Simulation summary

| crystal | symmetry | system | measured | functional | remark | result |
|---|---|---|---|---|---|---|
| GeSc₂Te₄ | #160 | - | - | r²SCAN+rVV10 | - | enthalpy of formation -1.0 eV/atom |
| gray tin (elemental tin) | - | - | - | TASK | - | electronic DOS in a window of about ±0.2 eV centered on the Fermi energy 0.012 states/eV per atom |
| montroydite (mercury monoxide) | - | sheared by +2.25% between the [100] and [001] axes | - | PET-OMAD-S+D3(BJ) (machine-learned potential) | - | softest optical mode frequency at q = 0 (negative if unstable) 38.81 cm^-1 |
| Er₃InC | #221 | lattice parameters set to Er₃InO values | - | r²SCAN | - | electronic DOS in a window of about ±0.2 eV centered on the Fermi energy 0.761 states/eV per atom; near-E_F spin polarization -84.66 %; max. atomic spin moment m_s 2.902 μB |
| aluminium thiophosphate (AlPS₄) | #82 | - | AlPS4 (P222): volume 23.99 Å³/atom (diffraction) | OFR2 | - | average volume per atom 22 Å3/atom |
| AgCd₂GaTe₄ | #121 | - | - | optPBE-vdW | - | enthalpy of formation -0.3 eV/atom |
| Pt₃HgO₆ | #65 | - | - | GGA-PBEsol | - | softest optical mode frequency at q = 0 (negative if unstable) 71.00 cm^-1; mean phonon thermal conductivity κ_ph at a temperature of 300 K 31.25 W/(m K); average lattice thermal conductivity of the isotopically pure crystal at 300 K 31.71 W/(m K) |
| HfSeH₂ | #160 | - | - | HISS | without LO-TO splitting | ω_max(Γ) 1456 cm^-1 |
| Mg4PAsI2 | P2/m | - | - | HISS+SOC | - | calculated band gap E_g 1.7 eV |
| CsKLuInCl6 | R3 | - | - | r²SCAN | - | enthalpy of formation -2.2 eV/atom |
| Ca₄GeAs | #123 | lattice parameters set to Ca₄SnAs values | - | r²SCAN | - | ab-plane electron-phonon resistivity at 300 K 91.94 μΩ·cm; c-axis ρ_e-ph at 300 K 84.70 μΩ·cm; EPC constant λ 0.457; mean free path l_e of conduction electrons at 300 K 3.719 nm |
| Sc₂ZrZn₆ | #191 | - | - | GGA-PBEsol | without LO-TO splitting | ω_max(Γ) 235 cm^-1 |